Calculated properties

## rhombohedral CoFeC<sub>4</sub> in R-3m
r2SCAN results
density of states within about 0.2 eV of the Fermi level: 0.598 states/eV per atom

## Ge3Si3N8 in C2
PBE results
remark: doubtful
hole mass (harmonic mean over directions): 1.408 m_e

## L12 TiPd3 in Pm-3m
optB88-vdW results
volume: 15.1 Å³/atom
experimental value: volume = 13.94 Å³/atom (diffraction)

## Ga4As3P in P-43m
GFN1-xTB (tight binding) results
volume: 23.6 Å³/atom

## tetragonal AgTlI<sub>2</sub> in I4/mcm
PBEsol results
lowest optical phonon at the zone centre (negative if imaginary): 20.53 cm⁻¹

## trigonal ZrSnS<sub>3</sub>Se in P3m1
r2SCAN0 results
theoretical smallest direct gap: 2.998 eV

## cubic Ca<sub>3</sub>CTe in Pm-3m, -1.5% uniaxial strain along [001]
TPSS results
energy relative to the unstrained cell: 1.711 meV/atom
uniaxial stress, positive in tension: -1.427 GPa

## 3C-silicon carbide in F-43m, +2.4% uniaxial strain along [001]
HSE06@PBE results
theoretical band gap: 2.09 eV
experimental value: unstrained SiC (3C, F-43m): band gap = 2.4 eV (300 K)

## cubic potassium hexachlorotitanate (K<sub>2</sub>TiCl<sub>6</sub>) in Fm-3m, on the lattice of Rb2TiCl6
PBE results
theoretical smallest direct gap: 2.165 eV

## orthorhombic AgGaSTe in Aem2
PBEsol results
volume: 25.4 Å³/atom

## trigonal SnWSeTe<sub>3</sub> in P3m1
rev-vdW-DF2 results
density: 7.764 g/cm³
mean distance to the nearest neighbour: 2.822 Å
lattice constant a: 3.607 Å
lattice constant c: 14.51 Å
mean distance from the W site to its 6 nearest neighbours: 2.750 Å

## rhombohedral CoVN<sub>2</sub> in R-3m
MACE-MPA-0 (machine-learned potential) results
energy of formation: -0.30 eV/atom

## tetragonal ordered Sc<sub>0.6</sub>In<sub>0.4</sub>N in I4/mmm
PET-OMat-S+D3(BJ) (machine-learned potential) results
volume: 11.9 Å³/atom

## monoclinic ordered Sc<sub>0.75</sub>Al<sub>0.25</sub>N in C2/m
PBE0 results
theoretical band gap: 2.05 eV

## beta-silicon nitride
non-SCC DFTB (tight binding) results
lowest optical phonon at the zone centre (negative if imaginary): 132.6 cm⁻¹

## cubic titanium carbide (TiC) in Fm-3m, on the lattice of HfC
PBE results
density of states within about 0.2 eV of the Fermi level: 0.177 states/eV per atom
mean Fermi velocity: 5.295 10⁵ m/s

## tetragonal MnFe<sub>2</sub>Ni<sub>9</sub> in P4/mmm, +0.5% biaxial strain in the (001) plane
WC results
net moment: 1.20 μB/atom

## ordered SnS<sub>0.5</sub>Se<sub>0.5</sub>, two-dimensional (2D) nanosheet, on the lattice of Ge2SSe
PBE results
theoretical smallest direct gap: 1.045 eV

## hexagonal VFe<sub>6</sub>Ge<sub>6</sub> in P6/mmm
PBE results
energy of formation: -0.13 eV/atom

## tetragonal IrCuAl<sub>4</sub> in P4/mmm
MACE-MPA-0 (machine-learned potential) results
shear modulus (Hill average): 54.62 GPa
Young's modulus (Hill average): 142.0 GPa
elastic constant C11: 219.8 GPa
elastic constant C12: 43.48 GPa
elastic constant C13: 72.75 GPa
elastic constant C33: 257.6 GPa

## trigonal Co<sub>2</sub>NiSi<sub>6</sub> in P-3m1
PBEsol results
energy of formation: -0.56 eV/atom

## orthorhombic InBNP in Pmm2
HSE06 results
theoretical band gap: 0.00 eV

## monoclinic ZrO2 in P21/c, +2% biaxial strain in the (001) plane
HSE06@PBE results
theoretical band gap: 5.52 eV
experimental value: unstrained ZrO2 (monoclinic, P21/c): band gap = 5.83 eV (direct)

## cubic diamond (carbon), +1% biaxial strain in the (001) plane, other dimensions held
PBE results
theoretical band gap: 3.82 eV
experimental value: unstrained C (diamond, Fd-3m): band gap = 5.6 eV (300 K)

## orthorhombic SnWO<sub>5</sub> in Pmc2<sub>1</sub>, +2% uniaxial strain along [001]
r2SCAN+SOC results
volume: 16.0 Å³/atom

## orthorhombic BaSrRu<sub>2</sub>O<sub>6</sub> in Amm2, -2.4% biaxial strain in the (001) plane
PBEsol results
density of states within about 0.2 eV of the Fermi level: 0.652 states/eV per atom
energy relative to the unstrained cell: 15.58 meV/atom
mean in-plane stress, positive in tension: -8.137 GPa

## monoclinic ordered Ta<sub>0.875</sub>Nb<sub>0.125</sub>C in C2/m, +2% biaxial strain in the (001) plane
r2SCAN+D3(BJ) results
theoretical band gap: 0.00 eV

## tetragonal niobium arsenide (NbAs) in I4<sub>1</sub>md
SevenNet-l3i5 (machine-learned potential) results
remark: without LO-TO splitting
top optical phonon: 246 cm-1
experimental value: highest zone-centre phonon = 268.2 cm⁻¹ (non-centrosymmetric body-centred tetragonal (NbAs type), single crystal, 300 K, polarized micro-Raman)

## tetragonal KAg<sub>2</sub>PS<sub>4</sub> in I-42m, at 6 GPa
GW (G0W0@PBE) results
theoretical band gap: 1.92 eV
experimental value: KAg2PS4 (I-42m) at ambient pressure: optical gap = 2.92 eV (at an unstated temperature, from a Tauc plot)

## monoclinic ordered Sn<sub>0.5</sub>Si<sub>0.5</sub>O<sub>2</sub> in C2, +2% biaxial strain in the (010) plane
MACE-MPA-0 (machine-learned potential) results
energy relative to the unstrained cell: 1.835 meV/atom
mean in-plane stress, positive in tension: 0.797 GPa

## rhombohedral ordered Mg<sub>0.2</sub>Zn<sub>0.8</sub>O in R3m, -2.25% biaxial strain in the (0001) plane
mBJ results
theoretical band gap: 2.71 eV
experimental value: Mg0.2Zn0.8O (wurtzite, P63mc): band gap = 3.58 eV (film, 300 K, UV-Vis transmittance and reflectance)

## orthorhombic Zn<sub>3</sub>SSe<sub>2</sub> in Immm
HSE06 results
theoretical band gap: 0.00 eV